| Formula | Space group | System | Functional | Remark | Result | measured |
|---|---|---|---|---|---|---|
| YIn2Te2S2 | Cm | - | BEEF-vdW | - | density of states within about 0.2 eV of the Fermi level 0.314 states/eV per atom | - |
| Mg4Pt3AuAl2 | C2 | - | optB88-vdW | - | volume 18 Å³/atom | - |
| scheelite LuNbO4 | I41/a | - | AM05 | - | volume 12 Å³/atom | - |
| T′-La2CuO4 | - | (001) plane strained biaxially by -2% | vdW-DF3-opt1 | - | density of states within about 0.2 eV of the Fermi level 0.104 states/eV per atom; energy relative to the unstrained cell 12.60 meV/atom; mean in-plane stress, positive in tension -6.992 GPa | - |
| Ruddlesden-Popper Ba2ZrO4 | I4/mmm | -3% biaxial strain in the (001) plane | evGW@r²SCAN | - | calculated smallest direct gap 5.270 eV | - |
| InAl3PSb3 | Pmm2 | - | PET-OMat-S (machine-learned potential) | - | shear modulus (Hill average) 26.58 GPa; Young's modulus (Hill average) 67.97 GPa; Poisson's ratio (Hill average) 0.279; Vickers hardness (empirical estimate) 4.014 GPa; longitudinal speed of sound in a polycrystal 4.515 km/s; transverse speed of sound in a polycrystal 2.502 km/s | - |
| A15 Fe | Pm-3n | - | EAM (force field) | - | volume 12 Å³/atom | Fe (Im-3m): volume 11.77 Å³/atom (300 K, diffraction) |
| Li2AgBiBr6 | R3 | (0001) plane strained biaxially by +3% | MACE-MPA-0 (machine-learned potential) | - | volume 30 Å³/atom | - |
| TiAg2Al | Fm-3m | - | DFT (r2SCAN) | - | energy of formation -0.1 eV/atom | - |
| Mg2V4CN | P-3m1 | - | HSE12s | - | calculated band gap 0.0 eV | - |
| MgYCu4 | F-43m | - | DFT (r2SCAN) | - | energy of formation -0.2 eV/atom | - |
| 2H-ScCuO2 | P63/mmc | +3.38% shear strain between [0001] and [11-20] | DFT-PBEsol | - | calculated smallest direct gap 2.347 eV | unstrained ScCuO2 (3-layer polytype, R-3m): optical gap 3.88 eV (powder, UV-vis absorption spectra) |
| BaZnF5 | C2/c | - | DFT-PBEsol | - | mean distance from the Ba site to its 7 nearest neighbours 2.575 Å | - |
| MoPdNi2Ge2 | P4mm | - | hybrid DFT (HSE06) | - | energy of formation -0.3 eV/atom | - |
| rhombohedral KNbO3 | - | +1.5% [11-20] uniaxial strain | DFT (r2SCAN) | without LO-TO splitting | top optical phonon 606 cm-1 | unstrained KNbO3 (R3m): highest zone-centre phonon 600 cm⁻¹ (A1(TO) frequency) |
| YZr2Pt2Rh | I4mm | - | DFT (LDA) | doubtful: it includes the strain energy of another functional's geometry | energy of formation -0.9 eV/atom | - |
| AuAgCl6 | R-3 | (0001) plane strained biaxially by -0.5% | DFT (LDA) | - | lowest optical phonon at the zone centre (negative if imaginary) 52.36 cm⁻¹ | - |
| K2ZrTaO6 | Fm-3m | - | DFT-PBEsol | - | energy of formation -2.6 eV/atom | - |
| Ti6PtSn | Pm-3 | - | MS-B86bl | - | volume 17 Å³/atom | - |
| V3Ag4 | P6/mmm | - | r²SCAN+SOC | doubtful: the average over energy may be far from the value at the Fermi level itself, and can even change the other way | density of states within about 0.2 eV of the Fermi level 0.659 states/eV per atom | - |
| Nb2WVC4 | P3m1 | - | hybrid DFT (HSE06) | - | calculated band gap 0.0 eV | - |
| Ba4ZnCd | Cmmm | -1.5% biaxial strain in the (001) plane | hybrid DFT (HSE06) | - | density of states within about 0.2 eV of the Fermi level 0.869 states/eV per atom; energy relative to the unstrained cell 2.056 meV/atom; mean in-plane stress, positive in tension -0.488 GPa | - |
| MgNiP | P63/mmc | - | PBEsol+DMFT | - | largest lasting moment of a d shell in the paramagnet 0.068 μB; largest instantaneous moment of a d shell 0.940 μB; mass enhancement of the quasiparticles 1.195 | - |
| Sc2ZnGeN4 | I-4 | - | DFT-PBEsol | - | energy of formation -1.0 eV/atom | - |